Simulation summary

compound, space group, case, method, remark, result, experimental value
Sr2NiCuSb2, "P-6m2, #187", -, r2SCAN, -, room-temperature resistivity 25.6 uOhm cm, -
Al6P3SbAs2, Cm, -, GFN1-xTB (tight binding), without LO-TO splitting, highest Γ-point phonon frequency 419 cm^-1, -
FeCoAl2, "Fm-3m, #225", under an applied pressure of 5 GPa, r2SCAN, -, bulk modulus K 219 GPa, -
wolframite nickel tungsten oxide, -, under biaxial strain of -0.75% in the (010) plane, HSE06, not the ground state, volume 10.6 Å3/atom, unstrained NiWO4 (P2/c): volume 10.65 Å³/atom (diffraction)
PbBi2TiO6, R3, on the lattice of PbBi2ZrO6, B3PW91, -, calculated electronic band gap 3.68 eV, -
LaYTa2O8, "C2, #5", -, PBEsol, -, volume 12.8 Å3/atom, -
ZrTiSe4, "P2/m, #10", "ε_[010] = -3%, uniaxial", rVV10, -, a 6.153 angstrom; unit-cell parameter b 3.596 angstrom; length of lattice vector c 6.464 angstrom; D_calc 5.282 g/cm³; average nearest-neighbor distance 2.618 angstrom; minimum first-shell distance around Se 2.592 angstrom, -
LaNaSeTe, "R-3m, #166", -, SevenNet-l3i5 (machine-learned potential), -, lowest optical phonon frequency at Γ (imaginary shown as negative) 42.88 cm^-1, -
V2Al3, "C2/m, #12", -, PBEsol+DMFT, -, long-time d-shell moment in the paramagnet (maximum over sites) 0.215 μB; highest instantaneous on-site magnetic moment of the d electrons 1.896 μB; mass enhancement factor 1.274, -
Y2SiTe, I41/amd, on the lattice of Y2SiSe, WC, -, calculated electronic band gap 0.00 eV, -
BaCaS2, "R-3m, #166", under biaxial strain of +1.6% in the (0001) plane, WC, without LO-TO splitting, highest Γ-point phonon frequency 237 cm^-1, -
dilithium peroxide, "C2/m, #12", -, PBEsol, -, volume 8.8 Å3/atom, LiO (P63/mmc): volume 8.47 Å³/atom (diffraction)
Ca3Cu2Ga, "P4/mmm, #123", -, MACE-MPA-0 (machine-learned potential), without LO-TO splitting, highest Γ-point phonon frequency 174 cm^-1, -
TaIr2Ni, "P4/mmm, #123", -, LDA, -, volume 13.7 Å3/atom, -
NaSr2RbCl6, "R3, #146", -, PBEsol, -, volume 31.3 Å3/atom, -
Ga8N5P3, "P3m1, #156", -, BEEF-vdW, -, calculated electronic band gap 0.00 eV, -
BiSbSiO5, "Cm, #8", -, PBEsol, -, average distance from Bi to its 6 nearest neighbors 2.373 angstrom; average distance from Sb to its 6 nearest neighbors 2.309 angstrom, -
RbCN, "Pmmn, #59", with the lattice vectors of KCN, HSE06, -, "calculated direct gap Eg,dir 6.959 eV", -
Hf4CB3, "Pm-3m, #221", -, HSE06, -, formation energy from the elements -0.54 eV/atom, -
MgCdGe2P4, "I-4, #82", -, r²SCAN+SOC, doubtful, conduction-band effective mass 0.39 m_e, -
Mg3Zn2Sn, P4/mmm, -, r2SCAN, -, volume 19.5 Å3/atom, -
Mg2ZnO3, "P-6m2, #187", under biaxial strain of -1% in the (0001) plane, rigid-ion Morse (force field), -, volume 11.0 Å3/atom, -
cubic sodium tetraselenophosphate, "I-43m, #217", -, r2SCAN, -, volume 24.3 Å3/atom, -
MgSnHg2S4, I-42m, -, PBEsol, without LO-TO splitting, highest Γ-point phonon frequency 322 cm^-1, -